Simulation summary

We ran r²SCAN+D3 on L21 Ni2VGa and found that its E_form is -0.32 eV per atom.

When ReSi (P213) is measured, the formation enthalpy is -52.7 kJ/mol, or -0.273 eV/atom (cubic, 298 K, uncertainty 20.9 kJ/mol). We ran HSE06+D3 on B20 rhenium monosilicide and found that its E_form is -0.48 eV per atom.

In the lab, GdRh (Pm-3m) shows a formation enthalpy of -140 kJ/mol, or -0.75 eV per atom (give or take 0.022, by direct synthesis calorimetry). When B2 GdRh is calculated with r²SCAN, the E_form is -0.78 eV per atom.

When Sr4V2O4(Se2O5)(SeO3)4 (#43) is calculated with LDA, the E_form is -2.06 eV per atom.

We ran HSE06, corrected for spin-orbit coupling on Heusler Ru2TiSn (#225) and found that its E_form is -0.84 eV per atom.

When AlAs (F-43m) is measured, the formation enthalpy is -116.3 kJ/mol (zincblende, 300 K). We ran revPBE on cubic aluminium arsenide and found that its E_form is -0.47 eV per atom.

Experimentally, InN (P63mc) has a formation enthalpy of -4.8 kcal/mol (298 K). When wurtzite indium mononitride is calculated with r²SCANh, the E_form is -0.10 eV per atom.

We ran revTPSS on olivine cadmium orthogermanate and found that its E_form is -1.37 eV per atom.

As measured, OsSe2 (Pa-3) has a formation enthalpy of -28.7 kcal/mol (298 K). When OsSe2 (Pa-3) is calculated with vdW-DF3-opt2, the E_form is -0.20 eV per atom.

We ran rVV10 on LaCuOTe (lanthanum copper oxytelluride) (#129) and found that its E_form is -1.94 eV per atom.

When Na3Li(SO4)2·6H2O (R3c) is calculated with PBE+D3, the E_form is -1.43 eV per atom.

When CdI2-type hafnium(IV) telluride is calculated with optB88-vdW, the E_form is -0.83 eV per atom.

We ran revPBE on RbBiGeS4 (#14) and found that its E_form is -0.62 eV per atom.

When YbB6 (Pm-3m) is calculated with rVV10, the E_form is -0.41 eV per atom.

We ran HSEsol on CsBi3Se5 (#62) and found that its E_form is -0.62 eV per atom.

We ran PBE0 on EuCd2P2 (#164) and found that its E_form is -0.72 eV per atom.

Measurements on LiNO3 (R-3c) find a formation enthalpy of -483.1 kJ/mol (298 K). When LiNO3 (lithium nitrate) (#167) is calculated with PBE+D3, the E_form is -1.03 eV per atom.

When cubic Laves phase YFe2 is calculated with revTPSS, the E_form is 0.01 eV per atom.

As measured, RhSi (P213) has a formation enthalpy of -122.17 kJ/mol. We ran vdW-DF-cx on RhSi (rhodium monosilicide) (#14) and found that its E_form is -0.83 eV per atom.

Experiment gives ICl (P21/c) a formation enthalpy of -8.4 kcal/mol (298 K). When ICl (iodine(I) chloride) (#14) is calculated with revPBE+D3, the E_form is -0.23 eV per atom.

In the lab, In2O3 (Ia-3) shows a formation enthalpy of -925.79 kJ/mol (cubic, 298.15 K). We ran PBE on bixbyite In2O3 (Ia-3) and found that its E_form is -1.56 eV per atom.

We ran vdW-DF-cx on BiO(IO3) (Pca21) and found that its E_form is -0.85 eV per atom.

Measurements on SrAl2O4 (P21) find a formation enthalpy of -2325 kJ/mol (298 K, Barin's thermochemical tables). We ran PBE0 on SrAl2O4 (strontium monoaluminate) (#4) and found that its E_form is -3.19 eV per atom.

In the lab, CuSe (P63/mmc) shows a formation enthalpy of -39.5 kJ/mol (α, 298.15 K, direct synthesis calorimetry). When klockmannite cupric selenide is calculated with BEEF-vdW, with its ensemble's spread, the E_form is -0.12 eV per atom.